We ran an estimate of Ce³⁺'s light (r²SCAN+U ΔSCF and a learned potential's force constants, scaled to measurement) on cubic AlO<sub>3</sub>Y (Ia-3, cubic) (site: Y1) and found that its estimated energy of Ce³⁺'s 5d-4f emission is 2.45 eV.
When rhombohedral KLuO<sub>2</sub> (R-3m, rhombohedral) is calculated with r2SCAN, the shear modulus is 61 GPa and the Young's modulus is 151 GPa.
When rhombohedral N<sub>4</sub>NaScZr<sub>2</sub> (R-3m, rhombohedral) is calculated with r2SCAN, the bulk modulus is 152 GPa.
When the (11-20) surface plane of trigonal AuPb<sub>2</sub>Rh (P-3m1, trigonal) (sites: 2) is calculated with RPA, on RPBE's structures, the adsorption energy of CO in the RPA is -0.86 eV.
When monoclinic Cs<sub>18</sub>O<sub>4</sub>Te<sub>3</sub> (P2<sub>1</sub>/m, monoclinic) is calculated with r²SCAN+rVV10, the formation energy is -1.05 eV/atom.
We ran r²SCAN+rVV10 on hexagonal CsMo<sub>6</sub>N<sub>18</sub>Ta<sub>9</sub> (P-62m, hexagonal) and found that its volume is 12.2 Å³/atom.
When monoclinic HgPt<sub>4</sub>Te<sub>3</sub> (Pm, monoclinic) is calculated with r2SCAN, the shear modulus is 13 GPa and the Young's modulus is 37 GPa.
We ran HSE06+D3 on trigonal CsMg<sub>2</sub>SbTe (P-3m1, trigonal) and found that its magnetic moment is 0.00 μB/atom.
When rhombohedral CaO<sub>14</sub>Pb<sub>3</sub>Ru<sub>4</sub> (R-3m, rhombohedral) is calculated with r2SCAN, the density is 7.90 g/cm³, the energy above competing phases is 7 meV/atom, the cohesive energy is 4.83 eV/atom and the states at Fermi level is 0.38 per eV per atom.
We ran r2SCAN on trigonal Li<sub>2</sub>O<sub>2</sub>Sr (P-3m1, trigonal) and found that its density is 3.71 g/cm³, its energy above competing phases is 71 meV/atom and its cohesive energy is 4.43 eV/atom.
When the (110) surface plane of orthorhombic Gd<sub>3</sub>NTe<sub>3</sub> (Cmce, orthorhombic) is calculated with r²SCAN+rVV10, the surface energy is 0.71 J/m2.
We ran r2SCAN on Li3PtAg5Sn3 (P3m1) and found that its formation energy is -0.27 eV/atom.
When a hydrogen interstitial (H<sub>i</sub>) in monoclinic Br<sub>2</sub>IZr (C2, monoclinic) is calculated with the study of a defect (r²SCAN+rVV10, against HSE06's band edges), the defect's formation energy in mid-gap, under the growth that favours it is 0.43 eV.
We ran r2SCAN on the (113) surface plane of tetragonal Ir<sub>3</sub>NiSi<sub>2</sub> (P-4m2, tetragonal) (no spin) and found that its surface energy is 2.17 J/m2.
When orthorhombic Al<sub>2</sub>H<sub>3</sub>N<sub>3</sub> (Cmc2<sub>1</sub>, orthorhombic) is calculated with r2SCAN, the density is 2.33 g/cm³, the energy above competing phases is 34 meV/atom and the cohesive energy is 4.52 eV/atom.
When triclinic Ba<sub>7</sub>Cu<sub>8</sub>IrO<sub>48</sub>Si<sub>16</sub> (P1, triclinic) is calculated with HSE06, the volume is 13.9 Å³/atom.
We ran HSE06 on Ca3Al2As2P2 (C2/c) and found that its calculated band gap is 1.86 eV.
When rhombohedral B<sub>2</sub>LiO<sub>6</sub>Sb (R-3, rhombohedral) (ion: Cu, by: interstitial, directions: 1) is calculated with HSE06 (on a learned potential's structures, which DFT didn't relax again where its forces were small, with any size correction from that potential's own relaxations, and in HSE06's lattice), the migration barrier for interstitial Cu along the easiest path, by HSE06 is 0.54 eV.
We ran r2SCAN on orthorhombic Pt<sub>5</sub>Sc (Cmmm, orthorhombic) and found that its shear modulus is 84 GPa and its Young's modulus is 226 GPa.
We ran r²SCAN+rVV10 on orthorhombic F<sub>3</sub>OV (Cmc2<sub>1</sub>, orthorhombic) and found that its volume is 12.0 Å³/atom. Experimentally, F3OV (P21/c) has a volume of 13.02 Å³/atom (183 K, diffraction).
We ran the study of a defect (r²SCAN+rVV10, against HSE06's band edges, with one trapped carrier's self-interaction removed) on substitutional nitrogen on the selenium site (N<sub>Se</sub>) in triclinic Al<sub>2</sub>AsInMgSe<sub>4</sub> (P1, triclinic) and found that its defect's formation energy in mid-gap, under the growth that favours it is 2.25 eV.
We ran r2SCAN on orthorhombic O<sub>5</sub>PaV (Pba2, orthorhombic) and found that its calculated band gap is 2.56 eV.
We ran r2SCAN on orthorhombic CuK<sub>2</sub>S<sub>4</sub>V (Fddd, orthorhombic) and found that its volume is 24.9 Å³/atom.
When a neutral vacancy on the copper sublattice (V<sub>Cu</sub>) in tetragonal AsCu<sub>3</sub>Ga<sub>2</sub>P<sub>12</sub>Si<sub>5</sub>Zn (I-4, tetragonal) is calculated with r2SCAN, the change of the net moment by a vacancy is 0.00 μB.